Computed values

crystal  space group  system  method  remark  result  lab value
alpha-germanium(II) telluride  R3m  +3% [112̄0] uniaxial strain  r2SCAN  -  a-axis lattice constant 4.195 Å; unit-cell parameter c 10.92 Å; theoretical density 5.886 g/cc; ⟨d_NN⟩ 2.794 Å; d_min(Ge–first shell) 2.794 Å; longest Ge bond length in the first coordination shell 3.318 Å  unstrained GeTe (R3m): density = 6.14 g/cm³; unstrained GeTe (rhombohedral, R3m): a = 4.17, c = 10.66 Å
Pt₂B  Fm3̄m  -  HISS  -  calculated band-gap energy 0.0 eV  -
CsKSbH  P3m1  -  MACE-MPA-0 (machine-learned potential)  -  compression modulus 13 GPa  -
Y2ScInN4  Cmmm  +1.2% biaxial strain in the (001) plane  r2SCAN  -  longest N bond length in the first coordination shell 2.530 Å; (001) out-of-plane strain -0.581 %  -
MgCdSe2  Pc  -  PBEsol+D3(BJ)  -  calculated band-gap energy 1.2 eV  -
BaPt₂Ga₂  I4/mmm  in the BaAu₂Ga₂ lattice  vdW-DF-cx  -  density of states within about 0.2 eV of the Fermi energy 0.558 states/eV per atom  -
beta-gallium sesquioxide  C2/m  at 15 GPa  GFN1-xTB (tight binding)  -  volume 10 Å^3/atom  Ga2O3 (C2/m) at ambient pressure: volume = 10.44 Å³/atom (273 K, diffraction)
CdPb3S2Se2  Pmm2  -  SCAN  doubtful: it includes the strain energy of another functional's geometry  ΔE_f -0.6 eV/atom  -
BaAl₂PbO₆  R3̄  -  HSE06  without LO-TO splitting  highest phonon wavenumber at q = 0 (without LO–TO splitting) 613 cm-1  -
HfSeTe  P3m1  at 3 GPa  r²SCAN+rVV10  -  a-axis lattice constant 3.794 Å; unit-cell parameter c 6.230 Å; theoretical density 8.235 g/cc; ⟨d_NN⟩ 2.717 Å; d_min(Hf–first shell) 2.646 Å; longest Hf bond length in the first coordination shell 2.858 Å  -
MnPt₅  Cmmm  (010)-plane biaxial strain: -2%  r2SCAN  without LO-TO splitting  highest phonon wavenumber at q = 0 (without LO–TO splitting) 222 cm-1  -
TiVMoRuN2  C2  -  LDA  doubtful: it includes the strain energy of another functional's geometry  mixing energy relative to Ti₂MoRuN₂ and V₂MoRuN₂ in the Imm2 structure -1.203 meV atom⁻¹  -
InGa₅PAs₅  P3m1  -  PBEsol  -  volume 23 Å^3/atom  -
Ag₂Te₃Mo₃O₁₆  C2  -  DD-RSH-CAM+SOC  -  calculated E_g (direct) 4.582 eV  band gap = 2.85 eV
InGaAl₃N₅  R3m  biaxially strained by +3% in the (0001) plane, cell otherwise fixed  r2SCAN  -  calculated E_g (direct) 1.679 eV  -
LiMgTlF₄  I4mm  -  SevenNet-l3i5 (machine-learned potential)  -  ΔE_f -2.8 eV/atom  -